DFT results

| Crystal | Symmetry | Case | Theory | Remark | Result | observed |
|---|---|---|---|---|---|---|
| zircon-type lutetium orthovanadate | - | under 6 GPa | GGA-PBEsol | - | relative volume variation -3.655 % | - |
| cubic lanthanum trihydride | - | - | r²SCAN | - | mean atomic volume 10.8 Å^3/atom | - |
| B20 PtAl | P213 | at 2.5 GPa | GGA-PBEsol | - | ν_VRH 0.326; longitudinal wave velocity of the polycrystalline aggregate 5.038 km s⁻¹; aggregate shear-wave velocity VS 2.559 km s⁻¹; elastic Debye temperature θD 352.1 K | - |
| cubic aluminum phosphide | - | under uniaxial strain of -2% in the [001] direction | GFN1-xTB (tight binding) | - | mean atomic volume 21.4 Å^3/atom | - |
| MgCu2 | P6/mmm | - | r²SCAN | - | bulk modulus B 93 GPa | MgCu2 (Fd-3m): bulk modulus = 88 GPa (single crystal, 300 K, adiabatic, from single-crystal elastic constants) |
| ordered PbS0.5Se0.5 | P3m1 | - | revPBE | without LO-TO splitting | highest optical phonon frequency at Γ 189 cm^-1 | - |
| HgTe | F-43m | at 4 GPa | r²SCAN | - | mean atomic volume 32.8 Å^3/atom | HgTe (F-43m) at ambient pressure: volume = 33.50 Å³/atom (diffraction) |
| B3 beryllium selenide | - | biaxially strained by -1.5% in the (001) plane | GGA-PBEsol | - | hole effective mass (harmonic mean over directions) 0.348 m0; shear modulus (VRH average) 55.54 GPa; VRH-averaged elastic modulus E 137.2 GPa; strain energy 4.088 meV per atom; avg. in-plane stress (+ = tension) -2.257 GPa | - |
| Pt | Fm-3m | - | PET-OMAD-S (machine-learned potential) | - | longitudinal wave velocity of the polycrystalline aggregate 3.828 km s⁻¹; aggregate shear-wave velocity VS 1.355 km s⁻¹; elastic Debye temperature θD 185.9 K | longitudinal speed of sound = 3.96 km/s (298 K), transverse speed of sound = 1730 m/s (293 K), Debye temperature = 237 K (calorimetric) |
| KSnP | P63/mmc | - | r²SCAN | - | mean atomic volume 31.6 Å^3/atom | - |
| kotulskite (palladium monotelluride) | - | biaxially strained by -0.75% in the (0001) plane | GGA-PBEsol | - | mean atomic volume 20.9 Å^3/atom | unstrained PdTe (P63/mmc): volume = 21.17 Å³/atom (diffraction) |
| boron nitride (BN) | F-43m | biaxially strained by -0.5% in the (001) plane | PBE+D3(BJ) | - | mean atomic volume 5.8 Å^3/atom | unstrained BN (F-43m): volume = 5.91 Å³/atom (diffraction) |
| fluorite-type barium fluoride | - | under uniaxial strain of +1.5% in the [110] direction | GGA-PBEsol | without LO-TO splitting | highest optical phonon frequency at Γ 243 cm^-1 | unstrained BaF2 (fluorite, Fm-3m): highest zone-centre phonon = 240.9 cm⁻¹ (single crystal, 300 K, Raman spectroscopy) |
| Heusler YCu2In | Fm-3m | - | GGA-PBEsol | without LO-TO splitting | highest optical phonon frequency at Γ 192 cm^-1 | - |
| ZnTe | F-43m | - | GGA-PBEsol | - | mean atomic volume 27.9 Å^3/atom | volume = 28.08 Å³/atom (diffraction) |
| AlBAs2 | P3m1 | - | HSEsol | - | calculated smallest direct gap 1.118 eV | - |
| ordered Cs0.25Rb0.75I | Pm-3m | - | LDA | - | CBM effective mass 0.30 m0 | - |
| AlB2-type TaB2 | P6/mmm | at 6 GPa | GGA-PBE | - | electronic density of states near the Fermi level (within about 0.2 eV) 0.344 states/eV per atom; average vF 8.666 10⁵ m/s | - |
| zinc blende gallium arsenide | - | under 2 GPa | r²SCAN | - | mean atomic volume 22.2 Å^3/atom | GaAs (F-43m) at ambient pressure: volume = 22.59 Å³/atom (diffraction) |
| Zr2As2S | P-3m1 | - | GGA-PBEsol | without LO-TO splitting | highest optical phonon frequency at Γ 294 cm^-1 | - |
| WRhCo2 | P4/mmm | - | r²SCAN | - | electronic density of states near the Fermi level (within about 0.2 eV) 0.450 states/eV per atom; average vF 3.391 10⁵ m/s; spin polarization near the Fermi level -4.62 %; maximum atom-resolved spin moment 0.729 μB | - |
| TaVN | P3m1 | - | GGA-PBEsol | - | bulk resistivity at room temperature 14.6 μΩ-cm | - |
| TiAgAl2 | P4/mmm | - | MACE-MPA-0 (machine-learned potential) | - | lowest optical phonon frequency at Γ (imaginary shown as negative) 131.4 cm^-1 | - |
| TaTiC | R3m | - | LAK | doubtful: it includes the strain energy of another functional's geometry | E_f -0.63 eV atom⁻¹ | - |